Simulation summary

Q: What does HSE06@PBE give for GaBP₂ (space group P3m1) ((0001)-plane biaxial strain: +0.8%)?
A: The calculated direct band gap is 1.760 eV.

Q: What does r²SCAN give for LuYAl₂O₆ (space group I4̄2m) (constrained to the LaYAl₂O₆ lattice)?
A: The calculated direct band gap is 4.250 eV.

Task: estimate the SCAN result for Ga2InBN4 (space group Pm).
Answer: calculated direct band gap 1.594 eV

Task: estimate the HSE06 result for pyrite-type GeO₂ (constrained to the RuO₂ lattice).
Answer: calculated direct band gap 1.955 eV
In the lab, unstrained GeO2 (rutile, P42/mnm) shows a band gap of 4.68 eV (10 K, optical absorption).

Task: estimate the GGA-PBE result for C (space group Fd-3m) (+1.5% uniaxial strain along [001]).
Answer: calculated direct band gap 5.394 eV
When unstrained C (diamond, Fd-3m) is measured, the smallest direct gap is 7.4 eV (300 K).

Task: estimate the HSE06@PBE result for Cd3ZnSe4 (space group P3m1).
Answer: calculated direct band gap 1.504 eV

Q: What does LDA give for a two-dimensional crystal of InGaTe₃ (remark: doubtful: the gap is so narrow that the bands may be crossed or inverted)?
A: The calculated direct band gap is 0.219 eV.

Task: estimate the HSEsol result for a two-dimensional crystal of ordered W₀.₅Mo₀.₅Se₂ (+2.25% in-plane uniaxial strain perpendicular to the shortest lattice vector, other dimensions fixed).
Answer: calculated direct band gap 1.865 eV

Task: estimate the HSE06 result for HgO (space group P3221).
Answer: calculated direct band gap 2.416 eV

Q: What does rev-vdW-DF2 give for Sr2H2ClBr (space group P4mm) (+2.25% shear strain between [110] and [001])?
A: The calculated direct band gap is 3.934 eV.

Task: estimate the GW (G₀W₀@PBE) result for LaYO3 (space group P3m1) (+3% biaxial strain in the (0001) plane, other dimensions held).
Answer: calculated direct band gap 5.914 eV

Q: What does GGA-PBE give for Cs₃KRb₂Cl₃Br₃ (space group Cmm2) ((010)-plane biaxial strain: +2.4%)?
A: The calculated direct band gap is 4.140 eV.

Task: estimate the GGA-PBEsol result for CdZnF4 (space group Cmmm) (-2% uniaxial strain along [100]).
Answer: calculated direct band gap 2.849 eV

Q: What does B3LYP give for Sn3GeO4 (space group Cm) (at 3 GPa)?
A: The calculated direct band gap is 2.822 eV.

Q: What does HSE06@PBE give for hexagonal BN (under uniaxial strain of +3% in the [112̄0] direction, other dimensions fixed)?
A: The calculated direct band gap is 4.661 eV.
As measured, BN (hexagonal layered, P63/mmc) has a smallest direct gap of 6.36 eV (film, 300 K, photocurrent excitation spectroscopy).

Q: What does HSE06 give for Ga₄TeSeS₂ (space group P3m1)?
A: The calculated direct band gap is 1.267 eV.

Q: What does WC give for Li₈PbO₆ (space group R3̄) (-0.8% [0001] uniaxial strain)?
A: The calculated direct band gap is 2.662 eV.

Q: What does GW (G₀W₀@PBE) give for ScNbO₄ (space group P4̄m2)?
A: The calculated direct band gap is 3.284 eV.
Measurements on ScNbO4 (monoclinic wolframite-type, P2/c) find a band gap of 4.8 eV (powder, UV-vis diffuse reflectance).

Q: What does PBE+D3(BJ) give for WMoS₂Se₂ (space group P3m1)?
A: The calculated direct band gap is 1.452 eV.
In the lab, WMoS2Se2 (alloy, P63/mmc) shows an optical gap of 1.74 eV (nanostructure, UV-Vis absorbance).

Q: What does GLLB-SC give for polar orthorhombic ZrO₂ (under uniaxial strain of +2.4% in the [100] direction, other dimensions fixed)?
A: The calculated direct band gap is 7.151 eV.
In the lab, unstrained ZrO2 (monoclinic, P21/c) shows a smallest direct gap of 5.3 eV (electron energy loss spectroscopy).

Task: estimate the HSE06 result for Cd3HgS3Se (space group P3m1) (+3.6% shear strain between [1-100] and [11-20]).
Answer: calculated direct band gap 0.620 eV

Q: What does HSE06 give for a sheet of SnSe2?
A: The calculated direct band gap is 1.765 eV.

Task: estimate the GGA-PBE result for LuScAl₂O₆ (space group I4̄2m) (constrained to the LaScAl₂O₆ lattice).
Answer: calculated direct band gap 2.958 eV

Task: estimate the HSEsol result for Pb₃ZrTi₂O₉ (space group Cmmm) (at p = 8 GPa).
Answer: calculated direct band gap 3.226 eV

Q: What does GGA-PBEsol give for GaInO3 (space group Cm)?
A: The calculated direct band gap is 1.491 eV.
As measured, GaInO3 (β-Ga2O3 type, C2/m) has a band gap of 3.3 eV (approximate).

Task: estimate the PW91 result for Ga₅P₂As₂Sb (space group I4̄m2).
Answer: calculated direct band gap 0.554 eV

Q: What does HSE06@PBE give for PbCdSSe (space group R3m)?
A: The calculated direct band gap is 2.055 eV.

Q: What does GGA-PBE give for AlZr₂NbO₈ (space group I4̄) (under uniaxial strain of -3% in the [001] direction, other dimensions fixed)?
A: The calculated direct band gap is 3.010 eV.

Q: What does RPBE give for cubic SrTiO₃ ((110)-plane biaxial strain: +2.4%)?
A: The calculated direct band gap is 1.952 eV.
As measured, unstrained SrTiO3 (cubic perovskite, Pm-3m) has a smallest direct gap of 3.75 eV.

Task: estimate the revPBE result for ordered Ga₀.₇₅In₀.₂₅N (space group P4̄3m).
Answer: calculated direct band gap 0.812 eV
Experimentally, Ga0.75In0.25N (alloy, wurtzite, P63mc) has a band gap of 2.71 eV (film, spectroscopic ellipsometry).

Q: What does HSE06@PBE give for rock-salt NaBr (space group Fm-3m)?
A: The calculated direct band gap is 5.168 eV.
In the lab, NaBr (Fm-3m) shows a band gap of 7.1 eV.

Task: estimate the GGA-PBE result for CaMgNH (space group I4₁md).
Answer: calculated direct band gap 1.705 eV